Simulation summary

B2 NiMn (space group Pm-3m) | PBEsol | V/N 11.8 Å^3/atom [observed: volume 13.23 Å³/atom (diffraction)]
ordered GeS0.5Se0.5 (space group Amm2) | rev-vdW-DF2 | electron band mass 0.25 m₀
Rb4PCl (space group P-6m2) | PET-MAD-S 1.6 (machine-learned potential) | V/N 36.0 Å^3/atom
FePt9 (space group P-6m2) | PBE | DOS near E_F (about ±0.2 eV) 1.505 states/eV per atom | spin polarization P close to the Fermi level -0.99 % | max. atomic spin moment m_s 2.978 μ_B